DFT results

Sc2S2Se in Immm
functional: r2SCAN
volume: 22.8 Å³/atom

trigonal strontium cadmium nitride (SrCd2N2) in P-3m1, No. 164
functional: PBEsol
volume: 16.3 Å³/atom

Au2Ag8In in C2/m
functional: SevenNet-0 (machine-learned potential)
volume: 18.4 Å³/atom

Ag in Fm-3m
functional: SCC-DFTB (tight binding)
volume: 19.3 Å³/atom
experimental value: volume = 17.05 Å³/atom (293 K, diffraction)

monoclinic Co2Sr6C6P5N in Pm, No. 6
functional: r2SCAN50
volume: 21.7 Å³/atom

tetragonal intermetallic Ag4CuZn5 in P4/mmm, No. 123
functional: PBEsol
volume: 14.6 Å³/atom

rhombohedral intermetallic NiAgAl3 in R3m, No. 160
functional: MACE-MPA-0 (machine-learned potential)
volume: 15.4 Å³/atom

MgGa5O8 in F-43m
functional: r2SCAN
volume: 10.7 Å³/atom

tetragonal intermetallic HfPt2Cu in I4/mmm, No. 139
functional: PET-MAD-S 1.6 (machine-learned potential)
volume: 15.4 Å³/atom

CoNi3Cu6 in C2
functional: r2SCAN
volume: 11.1 Å³/atom

Pd4Au3In2 in C2/m
functional: SevenNet-l3i5 (machine-learned potential)
volume: 17.4 Å³/atom

Na2CaBr4 in C2/m
functional: PET-OMat-S (machine-learned potential)
volume: 31.7 Å³/atom

SnPb3Se2Te2 in Fmm2
functional: PET-OMat-S (machine-learned potential)
volume: 33.0 Å³/atom

monoclinic As2OS2 in C2/m, No. 12
functional: rev-vdW-DF2
volume: 19.0 Å³/atom

monoclinic Hg4S3Te in Pm, No. 6
functional: r2SCAN
volume: 28.3 Å³/atom

monoclinic In2Sb4S8ClF in Cm, No. 8
functional: r2SCAN+D3(BJ)
volume: 23.8 Å³/atom